Simulation summary

Within transition-state theory on r2SCAN+rVV10, ZrCl4 adsorbed on pristine TiN(100) (1.16 nm² cell, gas at 10 Pa) (remark: not checked against measurements) is found to have a log10 of the equilibrium fractional coverage by the intact molecule, ignoring reactions (250 °C) of 0.0. Within r2SCAN ΔSCF on r2SCAN+rVV10 geometries, an N atom (bonded to N) of intact adsorbed N2O on bare (-111) surface of monoclinic HfO2 (coverage 0.76 per nm²) (remark: its lab check passed, but had no case like this; less sure, as electrons probably drifted into a level that the hole pulls down) is found to have a core-level N 1s binding energy (from the vacuum level of the adsorbate-free surface, calibrated to one measured line) of 407.43 eV. Al in place of one Sc atom in the top plane of the Sc-terminated ScSi(010) surface (axes c < a < b) was studied in rev-vdW-DF2, where its height of Al above the clean surface's top atoms equals -0.22 Å, its displacement of Al from the lattice site equals 0.22 Å, its distance from Al to the nearest Si equals 2.71 Å, its distance from Al to the nearest Sc equals 3.01 Å, its Bader charge of Al equals 1.00 e and its largest displacement of a host atom equals 0.05 Å. Within HSE06-D3//r2SCAN+rVV10, HF adsorbed on chlorinated α-Al2O3(0001), with 5.1 terminal Cl and 5.1 bridging OH per nm² (coverage 0.73 per nm², intact) (remark: not checked against measurements) is found to have an adsorption energy (negative if bound) of -0.42 eV. Within r2SCAN+rVV10, an R-type WSi2N4 bilayer with AbBcBbA BcCaCcB stacking (sites lettered from the bottom, anions in capitals, doped by two symmetric gates, carriers at 300 K, atoms held fixed, steps are vacuum above minus below, each extrapolated to the plane midway between the outermost atoms) (remark: this method missed its lab check) is found to have an electrostatic potential step with 3×10¹³ holes per cm² of 12.7 mV, an electrostatic potential step with 1×10¹³ holes per cm² of 38.5 mV, an electrostatic potential step with 0.3×10¹³ holes per cm² of 87.4 mV, an electrostatic potential step with no carriers of 133.7 mV, an electrostatic potential step with 0.3×10¹³ electrons per cm² of 77.9 mV and an electrostatic potential step with 1×10¹³ electrons per cm² of 37.4 mV. Within HSE06-D3(BJ)//r2SCAN+rVV10, the reaction OH* + MeSO3H → O3SMe* + H2O (surface group's replacement) on hydroxylated β-Ga2O3(010) surface (5.8 terminal OH nm⁻², 5.8 bridging OH nm⁻²) (1.37 nm² cell) (remark: not checked against measurements) is found to have an adsorption energy before reaction (negative if bound) of -1.07 eV, a reaction energy (from the separated reactants to the separated products) of -1.02 eV, a reaction energy (from the separated reactants to the adsorbed products, before desorption) of -1.69 eV and a desorption energy of the gaseous product of 0.67 eV. Within r2SCAN+rVV10, one He atom in Ta2O5 (amorphous) (at one cell's bottleneck, in a ring of 5 Ta and 5 O atoms, centred 1.8 Å from the nearest atom of the undisturbed glass, closest contact He to O 2.06 Å, at the transition state) (remark: a learned potential made the glass; the barrier is only a lower bound for its path) is found to have a Bader charge of He of -0.04 e, a largest displacement of an atom of the glass of 0.30 Å and a strain energy of the glass of 0.27 eV. An O atom (in C2H7O2Si; bonded to O and Si) of the adsorbed product of the step O-SiMe2(NMe2)* + H2O2 → O-SiMe2(OOH)* + HNMe2 (earlier: SiMe2(NMe2)2 binds at O-H and loses NMe2 as HNMe2) on α-cristobalite SiO2(101) with 4.9 single silanols per nm² (coverage 0.61 per nm²) was studied in r2SCAN on r2SCAN+rVV10 geometries (remark: the product may have lower forms; less sure, as electrons probably drifted into a level that the hole pulls down), where its Bader charge of O (with the core hole, counting its charge) equals -0.42 e and its adsorbate's gain of Bader electrons with the core hole (which overstates the charge transfer) equals 0.13. Within DFT (r2SCAN), an O atom (bonded to 3 In and 1 Zn; 2.62 Å from the defect) at interstitial H (charge -1; as H on metal; nearest metals Ga at 1.6 Å, In at 2.1 Å, In at 2.7 Å, Zn at 3.3 Å and In at 3.4 Å) in a-InGaZnO4 (remark: not checked against measurements; a learned potential made the glass; usually not the lowest form at this charge; without the cell's charged background, about 0.2 eV higher per unit of positive charge; with the core hole its sign may differ) is found to have an initial-state O 1s binding-energy shift (relative to its element's mean in the defect-free film) of -0.24 eV and an initial-state O 1s binding-energy shift (relative to the same atom without the defect) of -0.12 eV. Within HSE06 + Boltzmann transport with a constant mean free path, orthorhombic V3GeC (No. 63) (r2SCAN structure, axes a < c < b) (remark: the same calculation in r2SCAN missed its lab check; so anisotropic that a polycrystal's value can lie far from the mean) is found to have an apparent carrier density from the size of the mean Hall coefficient at 295 K of 1.91 ×10²² cm⁻³ and a Hall mobility at 295 K per nm of mean free path of 2.08 cm²/(V s). Measurements on NiSi (Pnma) find a = 5.178, b = 3.331 Å (orthorhombic Pnma, Pnma setting, powder XRD, on the paper's own axes). Within DFT (r2SCAN), B31 NiSi is found to have a lattice constant a of 5.111 Å, a lattice constant b of 3.3447 Å and a lattice constant c of 5.5689 Å. Within r2SCAN+rVV10, a shorted capacitor of tetragonal (P4mm) BaTiO3 (001) between RuO2-ended SrRuO3(001) electrodes (13 cation planes thick, ending in BaO, cubic perovskite SrRuO3 strained to fit the film, abrupt single-domain model, planes counted from the interface that the polarization points away from) (remark: not checked against measurements) is found to have an out-of-plane polar cation-anion offset in cation plane 7 of 0.04 Å, an out-of-plane polar cation-anion offset in cation plane 8 of 0.06 Å, an out-of-plane polar cation-anion offset in cation plane 9 of 0.04 Å, an out-of-plane polar cation-anion offset in cation plane 10 of 0.06 Å, an out-of-plane polar cation-anion offset in cation plane 11 of 0.04 Å and an out-of-plane polar cation-anion offset in cation plane 12 of 0.05 Å. Within DFT (r2SCAN), a Zn atom (neighbours O at 1.93, 1.98, 2.01 and 2.33 Å; nearest metal Zn at 2.73 Å; 3.74 Å from the defect) at an O vacancy (charge +1; the missing O was bonded to 2 Ga and 1 Zn; nearest metals Ga at 1.7 Å, Zn at 2.6 Å, Zn at 3.1 Å, Ga at 3.2 Å and Zn at 3.5 Å) in amorphous mixed oxide of indium, gallium and zinc in the atomic proportions 1:3:6 (remark: not checked against measurements; a learned potential made the glass; the isotropic part lacks core polarization; this form is never the stable one in HSE06) is found to have an isotropic ⁶⁷Zn hyperfine coupling of 13.4 MHz, a principal ⁶⁷Zn hyperfine value (smallest in size) of 13.3 MHz, a principal ⁶⁷Zn hyperfine value (middle in size) of 13.3 MHz and a principal ⁶⁷Zn hyperfine value (largest in size) of 13.6 MHz. In_Cu in Cu(110) (site depth 2.5 Å) was studied in rev-vdW-DF2, where its height of In above the clean surface's top atoms equals -2.41 Å, its displacement of In from the lattice site equals 0.06 Å, its distance from In to the nearest Cu equals 2.61 Å, its Bader charge of In equals 0.40 e and its largest displacement of a host atom equals 0.20 Å. cubic Ir (No. 225) (under a constant hydrostatic pressure of 4 GPa, in shear on (111) along [11-2], other stresses relaxed, stress and strain counted from the hydrostatic state) was studied in DFT (r2SCAN) (remark: not checked against measurements; in r2SCAN an instability sets in before the peak), where its ideal shear strength (first peak of the true stress) equals 20.8 GPa and its engineering shear strain at the peak stress equals 15.1 %. Within DFT (r2SCAN), an extra Mg atom in organosilicate glass (SiCOH) with CH2 as a quarter of its bridges (charge +2, mean over cells' lowest sites) (remark: the glass is a bond-switching model) is found to have a Bader charge of Mg of 1.78 e and a net spin moment of 0 μB. the reaction NbCp(CO)* → Nb(Cp)* + CO* on Si-terminated NbSi2(10-12) was studied in harmonic transition-state theory on r2SCAN+rVV10//rev-vdW-DF2 (remark: the same calculation in rev-vdW-DF2 missed its lab check on barriers; no saddle, as the path falls straight to the products), where its log10 of the backward rate constant in s⁻¹ (300 °C, per site at unit coverages) equals 7.5. the TiN/o-Hf0.5Zr0.5O2/TiN stack in short circuit ((001)-oriented Pca2_1 film, Ti-terminated (111) electrodes) (8 cation planes thick, ordered alloy, rock-salt TiN strained to fit the film, abrupt single-domain model, polarization counted from cubic fluorite, with 1/6 O removed for each outermost cation at its top interface, at the top electrode) was studied in PBEsol with a finer k-mesh on r2SCAN+rVV10 geometries (remark: the same calculation in r2SCAN+rVV10 missed its lab check; a band edge is near the Fermi level in r2SCAN+rVV10, so carriers may spill into the film; includes any change in the interface's bonding), where its change in the electron barrier on polarization switching (pointing away from the electrode minus toward it) equals 0.41 eV. Within HSE06+rVV10 on r2SCAN+rVV10 geometries, single Ta atom on free-standing monolayer 1H-MoSe2 with a V_MoSe6 vacancy complex (one Mo and its six Se neighbours missing) (where it lands, in a periodic sheet of 74 atoms) is found to have a highest filled level relative to the vacuum (on the atom's side) of -5.63 eV and a lowest empty level relative to the vacuum (on the atom's side) of -5.18 eV. Cl_i defect in amorphous Ga-Zn oxide, cation ratio Ga:Zn = 1:5 (at a site where it rests at charge -1 as a chloride ion, with Cl bonded to Zn at 2.25 Å, Zn at 2.62 Å, Fermi level at the conduction band minimum, against ½Cl2) was studied in DFT (r2SCAN) (remark: a learned potential made the glass; not checked against measurements; one site in one model), where its formation energy (charge -1) equals -1.61 eV. Pca2_1 HfO2:W with 12.5% W and 6.25% charge-compensating vacancies, both on the cation sublattice (stress-free, one quasi-random Hf26W4O64 cell, single domain, axis 1 the long one and 3 along the polarization as counted from fluorite) was studied in DFT-LDA (remark: not checked against measurements), where its elastic constant C44 equals 75 GPa, its elastic constant C55 equals 70 GPa and its elastic constant C66 equals 110 GPa. Within DFT (r2SCAN), an O atom (bonded to 2 In and 2 Zn; 3.88 Å from the defect) at interstitial H (charge -1; as a hydroxyl; nearest metals Zn at 2.4 Å, Zn at 2.4 Å, In at 2.7 Å, In at 2.7 Å and Ga at 2.7 Å) in amorphous mixed oxide of indium, gallium and zinc in the atomic proportions 5:1:3 (remark: not checked against measurements; a learned potential made the glass; it may ionize in a larger cell; metals trap two of the electrons, and in HSE06 such forms are almost never as stable as charge +1; without the cell's charged background, about 0.2 eV higher per unit of positive charge; with the core hole its sign may differ) is found to have an initial-state O 1s binding-energy shift (relative to its element's mean in the defect-free film) of 0.17 eV and an initial-state O 1s binding-energy shift (relative to the same atom without the defect) of -0.18 eV. Within PBE0-D3(BJ), gaseous SbMe2(vinyl) is found to have a dipole moment of 0.64 D, a HOMO energy of -6.56 eV, a computed HOMO-LUMO gap of 6.13 eV, a zero-point energy of 299.6 kJ/mol, a standard entropy at 298 K of 383 J/(mol K) and a harmonic wavenumber of the strongest infrared band of 528 cm-1. Within r2SCAN with semicore states, an O atom (bonded to 2 In and 1 Ga at 1.83 to 2.14 Å) in amorphous In-Ga-Zn oxide (In:Ga:Zn = 2:1:1) (defect-free, quenched sample 4) (remark: such values missed their lab check; a learned potential made the glass) is found to have a quadrupole coupling C_Q of ¹⁷O of 6.30 MHz. gamma-TiH (No. 131) (r2SCAN structure) was studied in hybrid DFT (HSE06) (remark: the lattice has imaginary phonons at 295 K in one or more functionals), where its mean Fermi velocity equals 4.93 ×10⁵ m/s. Within LAK + Boltzmann transport with a constant mean free path, trigonal Rb2Hg7 (No. 164) (r2SCAN structure) (remark: the same calculation in r2SCAN missed its lab check) is found to have an apparent carrier density from the size of the mean Hall coefficient at 295 K of 1.84 ×10²² cm⁻³ and a Hall mobility at 295 K per nm of mean free path of 1.07 cm²/(V s). Within HSE06-D3(BJ)//r2SCAN+rVV10, the reaction Si2H6(g) → Si2H5* + H* (dissociative adsorption) at the two atoms of one dimer (bare Si and bare Si) on clean Si(001)-2x1 with its in-plane lattice constant changed by +3.0% (2.51 nm² cell) (remark: r2SCAN+rVV10 missed its lab check on barriers) is found to have an activation barrier (from the adsorbed state) of 0.18 eV, a transition-state energy (relative to the separated reactants) of -0.63 eV, a reverse barrier of 2.09 eV and an overall barrier (largest rise from any state to a later one) of 0.18 eV. Within harmonic transition-state theory on optB88-vdW//rev-vdW-DF2, Al(CH3CH(CH2)CH3)2* + NiCl2* → Al(CH3CH(CH2)CH3)2Cl* + NiCl* on the Al/Ni-terminated NiAl(110) surface (remark: the same calculation in rev-vdW-DF2 missed its lab check on barriers; the saddle has no imaginary mode on a rigid slab) is found to have a log10 of the forward rate constant in s⁻¹ (200 °C, per site at unit coverages) of 7.9, a log10 of the forward rate constant in s⁻¹ (300 °C, per site at unit coverages) of 8.7, a log10 of the forward rate constant in s⁻¹ (400 °C, per site at unit coverages) of 9.2 and a log10 of the backward rate constant in s⁻¹ (300 °C, per site at unit coverages) of 8.6. Within PBE0-D3(BJ)/SMD//B3LYP-D4 with no outer waters, the aqueous conversion of [La(HO2)(H2O)7]²⁺ (distorted capped square antiprismatic, singlet, ligand bound by 1 O and 1 OH, protonated at coordinated O) to [La(HO2)(H2O)6]²⁺ (dodecahedral, singlet, ligand bound by 1 O and 1 OH, protonated at coordinated O) (balanced by liquid water; ligand, in any protonation state: peroxide) (remark: not checked against measurements) is found to have a standard Gibbs energy change at 25 °C of -3.3 kJ/mol. the cleavage of the Si–Ge bond by aqueous HF2⁻ in the SiH(GeH3)(OH)-GeH3 cluster model of SiGe (3 further explicit waters, etchant at 1 mol/L, an alternative to the lowest path found, associative path) was studied in ωB97M-V/C-PCM//B3LYP-D4 (remark: this method missed its lab check; ωB97M-V's barriers for Ge and SiGe are far above those from measured etch rates), where its Gibbs energy barrier at 25 °C (largest rise from the reactants or any minimum reached first) equals 65.9 kJ/mol. Within r2SCAN+rVV10, Be-doped orthorhombic Pbcn HfO2 with 6.25% of cation sites doped and charge-compensating O vacancies on 3.12% of O sites (stress-free, one quasi-random Hf30Be2O62 cell) (remark: not checked against measurements) is found to have a shortest edge of the pseudocubic cell of 4.968 Å, a middle edge of the pseudocubic cell of 5.159 Å and a longest edge of the pseudocubic cell of 5.606 Å. CH3CHCH2* on Si-terminated NiSi2(111) was studied in detailed balance with unit sticking on optB88-vdW//rev-vdW-DF2 (remark: the same calculation in rev-vdW-DF2 missed its lab check on binding energies), where its log10 of the desorption rate constant in s⁻¹ (200 °C) equals 6.8, its log10 of the desorption rate constant in s⁻¹ (300 °C) equals 8.7 and its log10 of the desorption rate constant in s⁻¹ (400 °C) equals 10.1.